With PBE, we obtain for trigonal ordered In0.375Ga0.625Sb [P3m1] a density of 5.326 g cm⁻³, a ⟨d_NN⟩ of 2.739 angstrom, a cell parameter a of 4.501 angstrom, a c of 29.62 angstrom and an average nearest-neighbor distance at the 4-coordinate Sb site of 2.765 angstrom.

Measurements on Bi2PbS2Te2 (aleksite, trigonal) find a density of 7.8 g/cm³ (calculated from X-ray cell). Calculations on tetragonal Bi2PbS2Te2 [I-4m2] with PBE yield a density of 7.116 g cm⁻³, a ⟨d_NN⟩ of 2.953 angstrom, a cell parameter a of 6.189 angstrom, a c of 11.51 angstrom and an average nearest-neighbor distance at the 6-coordinate Pb site of 3.055 angstrom.

With PBE+D3(BJ), we obtain for hexagonal SnWS4 [P-6m2] a density of 6.122 g cm⁻³, a ⟨d_NN⟩ of 2.499 angstrom, a cell parameter a of 3.359 angstrom, a c of 11.96 angstrom and an average nearest-neighbor distance at the 6-coordinate Sn site of 2.542 angstrom.

Calculations on orthorhombic Cu3Ni [Cmmm] with PBEsol yield a density of 9.333 g cm⁻³, a ⟨d_NN⟩ of 2.498 angstrom, a cell parameter a of 5.028 angstrom, a cell length b of 7.017 angstrom, a c of 2.515 angstrom and an average nearest-neighbor distance at the 12-coordinate Ni site of 2.503 angstrom.

With PBE, we obtain for tetragonal Al2LuScO6 [I-42m] a density of 6.223 g cm⁻³, a ⟨d_NN⟩ of 1.947 angstrom, a cell parameter a of 5.193 angstrom, a c of 7.319 angstrom and an average nearest-neighbor distance at the 12-coordinate Sc site of 2.607 angstrom.

Calculations on orthorhombic Pd2Pt [Cmmm] with PBE yield a density of 14.71 g cm⁻³, a ⟨d_NN⟩ of 2.784 angstrom, a cell parameter a of 3.952 angstrom, a cell length b of 11.81 angstrom and a c of 3.945 angstrom.

With PBEsol, we obtain for MgZn3Te4 [Cm] a density of 5.202 g cm⁻³, a ⟨d_NN⟩ of 2.644 angstrom, a cell parameter a of 16.15 angstrom, a cell length b of 4.334 angstrom, a c of 7.527 angstrom and an angle between the a and c axes of the conventional cell of 117.7 °.

Calculations on ScGa2Al3N6 [C2/m] with r2SCAN yield a density of 5.261 g cm⁻³, a ⟨d_NN⟩ of 2.034 angstrom, a cell parameter a of 5.114 angstrom, a cell length b of 8.874 angstrom, a c of 5.145 angstrom and an angle between the a and c axes of the conventional cell of 109.1 °.

With PBEsol, we obtain for tetragonal NbMoWO9 [P4mm] a density of 5.027 g cm⁻³, a ⟨d_NN⟩ of 1.859 angstrom, a cell parameter a of 3.811 angstrom, a c of 11.75 angstrom and an average nearest-neighbor distance at the 6-coordinate Nb site of 1.972 angstrom.

Calculations on rhombohedral GaInO3 [R3c] (R3 order with 100% unlike pairs) with PBE yield a density of 6.705 g cm⁻³ and a ⟨d_NN⟩ of 2.001 angstrom.

With PBE, we obtain for orthorhombic SnTi2NbO8 [Imm2] a density of 5.203 g cm⁻³, a ⟨d_NN⟩ of 1.997 angstrom, a cell parameter a of 6.690 angstrom, a cell length b of 6.764 angstrom, a c of 6.142 angstrom and an average nearest-neighbor distance at the 6-coordinate Nb site of 2.017 angstrom.

Measurements on SrTiO3 (Pm-3m) find a density of 5.122 g/cm³ (293 K). Calculations on SrTiO3 [P3m1] with PBE yield a density of 4.752 g cm⁻³, a ⟨d_NN⟩ of 2.101 angstrom, a cell parameter a of 3.523 angstrom, a c of 5.964 angstrom and an average nearest-neighbor distance at the 7-coordinate Ti site of 2.181 angstrom.

Calculations on hexagonal ordered InSe0.5S0.5 [P-6m2] with PBE+D3(BJ) yield a density of 5.094 g cm⁻³, a ⟨d_NN⟩ of 2.598 angstrom, a cell parameter a of 3.960 angstrom, a c of 16.35 angstrom and an average nearest-neighbor distance at the 4-coordinate In site of 2.647 angstrom.

Calculations on monoclinic Hg4SbB3O10 [Cm] with PBE yield a density of 6.665 g cm⁻³, a ⟨d_NN⟩ of 1.613 angstrom, a cell parameter a of 7.893 angstrom, a cell length b of 16.07 angstrom, a c of 4.498 angstrom and an angle between the a and c axes of the conventional cell of 102.7 °.

Calculations on tetragonal Nb2PbBaO6 [P4/mmm] with PBEsol yield a density of 7.814 g cm⁻³, a ⟨d_NN⟩ of 2.191 angstrom, a cell parameter a of 4.051 angstrom, a c of 8.111 angstrom and an average nearest-neighbor distance at the 6-coordinate Nb site of 2.026 angstrom.

In experiments on SrCu2O2 (I41/amd), the density is 5.51 g/cm³ (single crystal, direct density measurement) and a = 5.48 Å (single crystal, X-ray diffraction). Calculations on tetragonal SrCu2O2 [I4_1/amd] with PBE yield a density of 5.392 g cm⁻³, a ⟨d_NN⟩ of 1.985 angstrom, a cell parameter a of 5.544 angstrom, a c of 9.887 angstrom and an average nearest-neighbor distance at the 4-coordinate Sr site of 2.615 angstrom.

Calculations on rhombohedral GaYS3 [R3c] (at 0.5 GPa) with PBEsol yield a density of 3.566 g cm⁻³ and an average nearest-neighbor distance at the 6-coordinate Y site of 2.701 angstrom.

Experiment gives ZrO2 (Pca21) a = 5.26, b = 5.068, c = 5.077 Å (diffraction, on the paper's own axes). Experiment gives ZrO2 (monoclinic, P21/c) a density of 5.83 g/cm³ (theoretical density). With PBEsol, we obtain for orthorhombic ZrO2 [Pca2_1] a density of 6.080 g cm⁻³, a ⟨d_NN⟩ of 2.066 angstrom, a cell parameter a of 5.257 angstrom, a cell length b of 5.050 angstrom, a c of 5.071 angstrom and an average nearest-neighbor distance at the 7-coordinate Zr site of 2.155 angstrom.

Calculations on MnFe2Pd [P-6m2] with PBE (remark: doubtful) yield a density of 9.208 g cm⁻³, a ⟨d_NN⟩ of 2.509 angstrom, a cell parameter a of 2.608 angstrom, a c of 8.359 angstrom and an average nearest-neighbor distance at the 12-coordinate Pd site of 2.643 angstrom.

Calculations on KNaVF6 [F-43m] (+1% biaxial strain in the (001) plane) with PBEsol yield a density of 2.667 g cm⁻³, a ⟨d_NN⟩ of 2.017 angstrom, a minimum distance from Na to its nearest neighbors of 2.246 angstrom, a distance from sodium to the furthest atom in its first coordination sphere of 2.296 angstrom and an out-of-plane strain ε_⊥ for the (001) orientation of -0.388 %.

With PBEsol, we obtain for orthorhombic PbZnLa2Si2 [Imm2] a density of 7.063 g cm⁻³, a ⟨d_NN⟩ of 2.691 angstrom, a cell parameter a of 4.254 angstrom, a cell length b of 4.500 angstrom, a c of 14.90 angstrom and an average nearest-neighbor distance at the 3-coordinate Zn site of 2.362 angstrom.

With PBEsol, we obtain for tetragonal GaIn2Sb3 [I-4m2] a density of 5.645 g cm⁻³, a ⟨d_NN⟩ of 2.746 angstrom, a cell parameter a of 4.518 angstrom, a c of 19.16 angstrom and an average nearest-neighbor distance at the 4-coordinate Sb site of 2.767 angstrom.

With PBEsol, we obtain for trigonal ordered Ga0.5In0.5N [P3m1] a density of 6.586 g cm⁻³, a ⟨d_NN⟩ of 1.993 angstrom, a cell parameter a of 3.354 angstrom, a c of 5.501 angstrom and an average nearest-neighbor distance at the 4-coordinate In site of 2.120 angstrom.

With PBEsol, we obtain for monoclinic SbGaAs2 [Cm] a density of 5.493 g cm⁻³, a ⟨d_NN⟩ of 2.538 angstrom, a cell parameter a of 14.63 angstrom, a cell length b of 3.967 angstrom, a c of 11.43 angstrom and an angle between the a and c axes of the conventional cell of 111.0 °.

Calculations on cubic SnBaN3 [Pm-3m] with PBE yield a density of 6.250 g cm⁻³, a ⟨d_NN⟩ of 2.325 angstrom, a cell parameter a of 4.294 angstrom and an average nearest-neighbor distance at the 2-coordinate N site of 2.147 angstrom.

With PBEsol, we obtain for In2Al3N5 [R3m] a density of 5.099 g cm⁻³, a ⟨d_NN⟩ of 1.932 angstrom, a cell parameter a of 3.258 angstrom, a c of 40.46 angstrom and an average nearest-neighbor distance at the 4-coordinate In site of 2.108 angstrom.

Measurements on HfO2 (P21/c) find a density of 10.108 g/cm³ (monoclinic, baddeleyite type, 298 K, X-ray density) and a = 5.117, b = 5.175, c = 5.291 Å (on the paper's own axes). Calculations on monoclinic HfO2 [P21/c] with PBEsol yield a density of 10.32 g cm⁻³, a cell parameter a of 5.078 angstrom, a cell length b of 5.157 angstrom, a c of 5.246 angstrom and an angle between the a and c axes of the conventional cell of 99.65 °.

Calculations on rhombohedral ZnRb4PAs [R3m] with r2SCAN yield a density of 3.068 g cm⁻³, a ⟨d_NN⟩ of 2.953 angstrom, a cell parameter a of 5.947 angstrom, a c of 27.20 angstrom and an average distance from the Rb site to the atoms in its nearest-neighbour shell of 3.820 angstrom.

Calculations on orthorhombic HfMg14Li [Amm2] with PBEsol yield a density of 2.473 g cm⁻³, a ⟨d_NN⟩ of 3.084 angstrom, a cell parameter a of 10.08 angstrom, a cell length b of 6.395 angstrom, a c of 10.95 angstrom and an average nearest-neighbor distance at the 12-coordinate Hf site of 3.124 angstrom.

With PBEsol, we obtain for rhombohedral ordered Mg0.4Zn0.6S0.8Se0.2 [R3m] a density of 3.548 g cm⁻³, a ⟨d_NN⟩ of 2.361 angstrom, a cell parameter a of 3.911 angstrom, a c of 47.89 angstrom and an average nearest-neighbor distance at the 4-coordinate Mg site of 2.421 angstrom.

With PBEsol, we obtain for ZrV3Si8 [C222] a density of 4.829 g cm⁻³, a ⟨d_NN⟩ of 2.505 angstrom, a cell parameter a of 4.656 angstrom, a cell length b of 8.512 angstrom, a c of 8.134 angstrom and an average distance from the V site to the atoms in its nearest-neighbour shell of 2.735 angstrom.

Calculations on tetragonal FeTiLa2O6 [P4/mmm] with LDA yield a density of 7.154 g cm⁻³, a ⟨d_NN⟩ of 2.036 angstrom, a cell parameter a of 3.835 angstrom, a c of 7.537 angstrom and an average nearest-neighbor distance at the 6-coordinate Fe site of 1.900 angstrom.